{"compound": "Sc2N", "space_group": "P63mc", "system": "(11-20) surface, 9.6 Å film", "method": "PET-OMAD-S (machine-learned potential)", "remark": "doubtful: the cells may differ in a second way, such as a distortion that only some of them made, so their differences needn't come from the stated change", "surface energy [J/m2]": 1.6}
{"compound": "L12 MnPd3", "space_group": "Pm-3m", "method": "PBEsol+SOC", "density of states within about 0.2 eV of the Fermi level [states/eV per atom]": 1.050, "largest spin moment on one atom [μB]": 3.799, "largest orbital moment on one atom, in size [μB]": 0.006, "observed": "MnPd3 (I4/mmm): ordered moment = 4 μB (powder, for Mn, neutron diffraction)"}
{"compound": "AsSe2", "space_group": "C2/m", "system": "sheet, 3-layer", "method": "HSE06+D3", "electron affinity [eV]": 4.1}
{"compound": "CuAgCl8", "space_group": "C2", "method": "vdW-DF-cx", "remark": "doubtful: it relaxed to a cell whose proportions differ from the given one's by over 8%", "energy of mixing from AgCl4 and CuCl4 in the C2/m structure [meV/atom]": 4.192}
{"compound": "Al6C3N2", "space_group": "R-3m", "system": "S_C defect (6-fold site), 1 out of 12", "method": "mBEEF", "theoretical gap between filled and empty levels [eV]": 0.000}
{"compound": "BaO", "system": "(10-10) film, about 8 Å thick, with Pb for the outermost Ba", "method": "GGA-PBEsol", "electron affinity [eV]": 3.0}
{"compound": "Cd8SeTe7", "space_group": "R3m", "method": "GGA-PBEsol", "formation energy [eV/atom]": -0.4}
{"compound": "InPS2Se2", "space_group": "C2", "system": "(1 0 0) facet, slab thickness = 14.7 Å", "method": "GGA-PBEsol", "ionization energy [eV]": 6.0}